Calculated properties

Crystal & Symmetry & System & Functional & Remark & Theoretical E$_g$^dir [eV] & experiment \\
\hline
potassium palladium selenide (K$_2$PdSe$_{10}$) & Pbam, orthorhombic & - & HSE06+D3 & - & 1.55 & - \\
barium manganese phosphide (BaMn$_2$P$_2$) & I4/mmm, tetragonal & - & HSE06+D3 & - & 1.25 & - \\
Tl3TaS4 & I-43m & on the r2SCAN+rVV10 structure & DD-r2SCANH with spin-orbit coupling & - & 3.33 & band gap = 2.6 eV \\
Ca12Al14O33 & I-4 & on the r2SCAN structure & PBEsol-1/2 & - & 3.70 & Ca12Al14O33 (I-43d): band gap = 7.0 eV (stoichiometric insulating C12A7, approximate) \\
SmCsGeSe$_4$ & P2$_1$2$_1$2$_1$, orthorhombic & - & HSE06 & 4f levels left out & 2.65 & band gap = 2.2 eV (orthorhombic) \\
ε-TeI$_4$ & - & on the r2SCAN+rVV10 structure & PBE0 & - & 2.91 & - \\
vacancy-ordered double perovskite Cs$_2$TeI$_6$ & - & - & optB88-vdW & - & 1.44 & - \\
strontium hafnium oxide (SrHfO$_3$) & Pnma, orthorhombic & on the r2SCAN structure & B3LYP & - & 6.18 & SrHfO3 (Pnma): band gap = 6.1 eV (film, spectroscopic ellipsometry) \\
barium terbium niobium oxide (Ba$_2$TbNbO$_6$) & I4/m, tetragonal & - & B3LYP & 4f levels left out & 4.91 & - \\
ceria (CeO$_2$) & - & - & vdW-DF3-opt2 & - & 1.96 & smallest direct gap = 3.27 eV (cubic fluorite, powder, UV-vis absorption) \\
TlSe-type InTlTe$_2$ & - & - & SCAN & - & 0.97 & - \\
potassium lead chloride (KPb$_2$Cl$_5$) & P2$_1$/c, monoclinic & - & HSE06 & it relaxed far from the starting structure & 4.77 & band gap = 4.79 eV (monoclinic) \\
silver chromium oxide (Ag$_2$CrO$_4$) & Pnma, orthorhombic & - & PBE0 & - & 3.73 & - \\
δ-Y$_2$S$_3$ & - & on the r2SCAN structure & G0W0 from r2SCAN, plus r2SCAN's shift by spin-orbit coupling & - & 2.90 & band gap = 2.58 eV (monoclinic) \\
SbTeI & C2/m, monoclinic & on the r2SCAN+rVV10 structure & G0W0 from PBE & - & 1.69 & - \\
CrF3 & R-3c & - & vdW-DF-cx & - & 1.21 & - \\
SnGeS$_3$ & P2$_1$/c, monoclinic & on the r2SCAN+rVV10 structure & CAM-B3LYP & - & 4.97 & band gap = 2.23 eV \\
Nb$_2$K$_3$AsSe$_{11}$ & Cc, monoclinic & - & PBE0 & - & 2.75 & - \\
rutile NiF2 & P42/mnm & - & r2SCAN0 & - & 7.84 & band gap = 9.0 eV \\
BaIn2O4 & P21/c & - & r2SCANh & - & 2.66 & band gap = 2.8 eV (monoclinic, powder, diffuse reflectance) \\
Ba2SmInTe5 & Cmc21 & - & B3LYP & 4f levels left out & 1.78 & - \\
cesium bismuth selenide (CsBi$_3$Se$_5$) & Pnma, orthorhombic & on the r2SCAN+rVV10 structure & G0W0 from PBE & - & 1.68 & - \\
wolframite-type manganese tungstate & - & cell and ions relaxed in r2SCAN+U & G0W0 from r2SCAN+U & - & 3.52 & - \\
iridium arsenide (IrAs$_3$) & Im-3, cubic & - & MS2 & - & 0.49 & - \\